Simulation summary

When GaTe (C2/m) is measured, the bulk modulus is 36.1 GPa (high-pressure diffraction). With PBE+D3(BJ), we obtain for hexagonal GaTe a bulk modulus of 27 GPa.

Calculations on GaLiS2 (R3m) with DFT-PBE yield a bulk modulus of 55 GPa.

Calculations on MgO10ZnZr4 (Amm2) with DFT (r2SCAN) yield a bulk modulus of 157 GPa.

Measurements on Te (P3221) find a bulk modulus of 22 GPa (trigonal). With DFT-PBEsol, we obtain for Te-I a bulk modulus of 37 GPa.

Measurements on Pt (Fm-3m) find a bulk modulus of 275.3 GPa. Calculations on fcc Pt with DFT-PBE yield a bulk modulus of 246 GPa.

With SevenNet-l3i5 (machine-learned potential), we obtain for HfN3TiV (P-3m1) (ordered P-3m1 structure with 33% unlike-atom pairs) a bulk modulus of 270 GPa.

With MACE-MPA-0 (machine-learned potential), we obtain for Al2InS6Sc (R3) a bulk modulus of 86 GPa.

Experiment gives AsIn (cubic, F-43m) a bulk modulus of 58 GPa. Calculations on AsIn (P63/mmc) with PET-MAD-S 1.6 (machine-learned potential) yield a bulk modulus of 67 GPa.

With DFT-PBE, we obtain for In2GaAlO6 (R3) a bulk modulus of 162 GPa.

Calculations on LuNbO8Si2 (I-4m2) with DFT-PBE yield a bulk modulus of 197 GPa.

Calculations on AsAuO2 (R-3m) with MACE-MPA-0 (machine-learned potential) yield a bulk modulus of 89 GPa.

Experimentally, O2Ti (phase not stated) has a bulk modulus of 215 GPa. With DFT-PBEsol, we obtain for O2Ti (P3221) a bulk modulus of 43 GPa.

With MACE-MPA-0 (machine-learned potential), we obtain for Ge5Pb (P3m1) a bulk modulus of 56 GPa.

Calculations on CoNi4Si10 (Immm) with PET-OMat-S (machine-learned potential) yield a bulk modulus of 144 GPa.

With PET-MAD-S 1.6 (machine-learned potential), we obtain for MgPbS2 (P4/mmm) a bulk modulus of 65 GPa.

Calculations on AsMo (I41md) with MACE-MPA-0 (machine-learned potential) yield a bulk modulus of 170 GPa.